{"compound": "hexagonal rhenium(VI) oxide (ReO3)", "space_group": "P6/mmm", "system": "(10-10) facet, 6.2 Å thick film", "experiment": "bulk ReO3 (Pm-3m): band gap = 0 eV (a metal, no gap)", "method": "HSE06", "calculated band gap [eV]": 0.0}
{"compound": "D019 trinickel aluminide", "system": "(0001) facet, 8.1 Å thick film", "method": "MACE-MPA-0 (machine-learned potential)", "surface energy [J/m2]": 2.1}
{"compound": "tetragonal Zn2SnSe4", "space_group": "I-4", "system": "Pb-for-Sn substitution (Pb_Sn), substituted fraction x = 1/5", "method": "HSE06", "calculated widest gap near the Fermi level [eV]": 1.400, "calculated gap between filled and empty levels [eV]": 1.400}
{"compound": "monoclinic Ti6P2O", "space_group": "C2/m", "method": "r²SCAN", "mean distance from P to its 8 nearest neighbours [Å]": 2.519}
{"compound": "Ga8P3As5", "space_group": "R3m", "system": "neutral O interstitial, 48-atom cell, from the pure elements", "method": "r2SCAN+D4", "remark": "doubtful: it includes the strain energy of another functional's geometry", "defect formation energy [eV]": -1.7}
{"compound": "In6PAs3Sb2", "space_group": "P-4m2", "system": "neutral As-on-Sb antisite, 24-atom cell, from the pure elements", "method": "PET-OMat-S (machine-learned potential)", "defect formation energy [eV]": -0.3}
{"compound": "hexagonal BaMg6Au4", "space_group": "P-6m2", "method": "vdW-DF3-opt1", "remark": "doubtful: it includes the strain energy of another functional's geometry", "energy of formation [eV/atom]": -0.6}
{"compound": "LuScS2Br2", "space_group": "Pmm2", "system": "sheet, 1 layer", "method": "r²SCAN", "remark": "doubtful", "electron affinity [eV]": 4.4}
{"compound": "HfPt2S3Se3", "space_group": "P3m1", "system": "neutral S-on-Pt antisite (next to 6 S), 36-atom cell, from the pure elements", "method": "rVV10", "defect formation energy [eV]": 2.4}
{"compound": "tetragonal V2WSi2", "space_group": "P4/mbm", "system": "(100) facet, 16.1 Å thick film", "method": "r²SCAN", "density of states within about 0.2 eV of the Fermi level [states/eV per atom]": 0.684}
{"compound": "UBN", "space_group": "Cmcm", "system": "(100) surface, 3.5 Å film", "method": "PBEsol+SOC", "work function [eV]": 3.3}
{"compound": "elemental silicon-III", "system": "(110) facet, H-capped slab of thickness 9.3 Å", "experiment": "bulk Si (BC8, Ia-3): band gap = 0.03 eV (direct)", "method": "PBEsol", "calculated smallest direct gap [eV]": 0.382}
{"compound": "rhombohedral Rh2Ni3", "space_group": "R-3m", "system": "(0001) facet, 10.3 Å thick film", "method": "HSE06", "density of states within about 0.2 eV of the Fermi level [states/eV per atom]": 0.425, "spin polarisation near the Fermi level [%]": -27.20, "largest spin moment on one atom [μB]": 1.247}
{"compound": "orthorhombic Au2Ag4In3Sn", "space_group": "Amm2", "method": "r²SCAN", "energy of formation [eV/atom]": 0.0}
{"compound": "monoclinic Cu2ZnGa2Se3S2", "space_group": "Cm", "method": "PBEsol", "volume [Å³/atom]": 20}
{"compound": "LaRhNiSnSb", "space_group": "Cmme", "system": "Bi substituting for Sb, 1 in 6", "method": "rev-vdW-DF2", "remark": "doubtful: it includes the strain energy of another functional's geometry", "substitution energy [eV]": 1.0}
{"compound": "trigonal NiTeS", "space_group": "P3m1", "system": "nanosheet, N = 2 layers", "method": "LDA", "density of states within about 0.2 eV of the Fermi level [states/eV per atom]": 0.502}
{"compound": "hexagonal lanthanum sulfofluoride (LaSF)", "space_group": "P-6m2", "system": "(11-20) facet, 16.4 Å thick film", "experiment": "bulk LaSF (P4/nmm): band gap = 2.71 eV (powder, diffuse reflectance)", "method": "HSE12s", "calculated band gap [eV]": 2.7}
{"compound": "Ba3LaTi4O12", "space_group": "P4/mmm", "system": "Hf substituting for Ba (site 2 of 3), 1 in 6", "method": "r²SCAN", "substitution energy [eV]": 2.7}
{"compound": "orthorhombic La-438 (La4Ni3O8)", "space_group": "Fmmm", "system": "Al-for-Ni substitution (Al_Ni) (site 1 of 2), substituted fraction x = 1/6", "method": "PBEsol+DMFT", "largest lasting moment of a d shell in the paramagnet [μB]": 0.955, "largest instantaneous moment of a d shell [μB]": 1.099}
{"compound": "orthorhombic TaWSe3Te", "space_group": "Imm2", "system": "neutral Te antisite on the Se site (Te_Se) (site 2 of 3), calculated in a cell of 24 atoms", "method": "rVV10", "density of states within about 0.4 eV of the Fermi level [states/eV per atom]": 0.521}
{"compound": "tetragonal Nb2Sn", "space_group": "I4/mmm", "system": "(001) facet, 13.6 Å thick film", "method": "r2SCAN+SOC", "work function [eV]": 3.6}
{"compound": "trigonal Mg3RhAg2", "space_group": "P-3m1", "system": "(10-10) facet, 3.9 Å thick film", "method": "HSE06", "remark": "doubtful", "work function [eV]": 3.3}
{"compound": "tetragonal HgZn2SSe2", "space_group": "I-4m2", "system": "neutral Hg antisite on the Se site (Hg_Se), calculated in a cell of 30 atoms", "method": "HSE12", "calculated widest gap near the Fermi level [eV]": 1.180, "calculated gap between filled and empty levels [eV]": 1.180}